paraelectric LN by DFT-PBEsol → mass per unit volume 4.642 g/cc, average nearest-neighbor distance ⟨d_NN⟩ 1.972 Å, unit-cell edge length a 5.184 Å, unit cell dimension c 13.64 Å, mean separation ⟨d⟩ between niobium and its 6 closest neighbors 1.979 Å; vs expt.: a = 5.138, c = 13.499 Å (diffraction); LiNbO3 (trigonal 3m, R3c): density = 4.64 g/cm³ (single crystal)
CSi₂ in Cm, No. 8 by DFT-PBEsol → mass per unit volume 2.833 g/cc, average nearest-neighbor distance ⟨d_NN⟩ 1.860 Å, unit-cell edge length a 5.726 Å, lattice constant b 9.959 Å, unit cell dimension c 5.899 Å, β (conventional cell) 108.1 degrees